{"compound": "Ti(0001) on a Sc2O3(110) substrate", "method": "r²SCAN+rVV10", "metal–substrate distance [Å]": 1.36}
{"compound": "TiSi2/Si(100) contact", "method": "r²SCAN", "energy per unit interface area [J/m2]": 1.54}
{"compound": "GaP(110) [F-43m]/SiC(110) [F-43m] stack", "method": "r²SCAN+rVV10 with HSE06 band edges", "valence band lineup (film measured from the substrate) [eV]": 0.784, "conduction band lineup (film measured from the substrate) [eV]": 0.773}
{"compound": "SbI3(10-11) [R-3]/ZnF2(110) [P4_2/mnm] stack", "method": "r²SCAN+rVV10 with HSE06 band edges", "valence band lineup (film measured from the substrate) [eV]": 3.01, "conduction band lineup (film measured from the substrate) [eV]": -0.959}
{"compound": "Sc5Si3(10-10) [P6_3/mcm]/ZnO(11-20) [P6_3mc]", "method": "r²SCAN+rVV10", "remark": "this method failed a lab check: work of separation", "work of separation W_sep [J/m2]": 3.30}
{"compound": "LaAlO3(10-11) [R-3c]/WS2(0001) [P6_3/mmc], coincidence cell 2", "method": "r²SCAN+rVV10", "work of separation W_sep [J/m2]": 0.400, "minimum distance across the interface d_min [Å]": 2.96, "dipole potential step across the interface [eV]": 0.0258}
{"compound": "Au(100) [Fm-3m]/CuGaO2(01-12) [R-3m]", "method": "r²SCAN+rVV10", "remark": "this method failed a lab check: work of separation", "work of separation W_sep [J/m2]": 1.16}
{"compound": "Cu(111) [Fm-3m]/Al2O3(01-12) [R-3c], coincidence cell 3", "method": "r²SCAN+rVV10", "remark": "this method failed a lab check: work of separation", "work of separation W_sep [J/m2]": 1.15}
{"compound": "Ti3SiC2 on CdSe(10-10)", "method": "r²SCAN", "energy per unit interface area [J/m2]": -1.04}
{"compound": "SrTiO3(100) [Pm-3m]/Ba2MgWO6(100) [Fm-3m]", "method": "r²SCAN+rVV10", "work of separation W_sep [J/m2]": 2.89, "minimum distance across the interface d_min [Å]": 1.87, "dipole potential step across the interface [eV]": 2.48}
{"compound": "Ti3TaO", "space_group": "Pm-3m", "system": "pH: 7", "method": "a Pourbaix diagram (r²SCAN, with tabulated energies of ions and oxides)", "aqueous decomposition free energy ΔG_pbx at 0 V and pH 7 [eV atom⁻¹]": 2.79, "dissolved plus gaseous atom fraction on an O- and H-free basis (pH = 7, E = 0 V) [%]": 0.00, "volume of O-bearing solid corrosion products normalized to the volume of material consumed (pH 7, 0 V)": 2.0}
{"compound": "P4/nmm WO3(001) on R-3 La4Ti3O12(10-14)", "method": "r²SCAN+rVV10", "work of separation W_sep [J/m2]": 1.61, "minimum distance across the interface d_min [Å]": 1.94, "dipole potential step across the interface [eV]": 1.82}